Computed values

Formula  Space group  Theory  Estimated energy of the first Ce³⁺ 4f–5d absorption band [eV]
K3GdBr3Cl3  R3  r2SCAN+U ΔSCF, scaled to measurement  3.61
Ca2(O2)F2  C2/m  PBEsol ΔSCF, scaled to measurement  3.21
Tl2LaCl5  Pnma  r2SCAN+U ΔSCF, scaled to measurement  3.75
LaZn2PN4  I-42m  PBEsol ΔSCF, scaled to measurement  2.96
SrPbGeO4  P212121  r2SCAN+U ΔSCF, scaled to measurement  3.43
Ca2P2Se6  P21/c  r2SCAN+U ΔSCF, scaled to measurement  2.84
CaHf7O15  P1  r2SCAN+U ΔSCF, scaled to measurement  2.94
Na3GdI3Br3  Cm  r2SCAN+U ΔSCF, scaled to measurement  3.24
YAlSiO5  Pbam  r2SCAN+U ΔSCF, scaled to measurement  3.29
Y2ZrO5  P21/c  PBEsol ΔSCF, scaled to measurement  2.91
CaBiO2Cl  P21/m  PBEsol ΔSCF, scaled to measurement  3.49
La2MgO2Se2  P-4m2  r2SCAN+U ΔSCF, scaled to measurement  2.85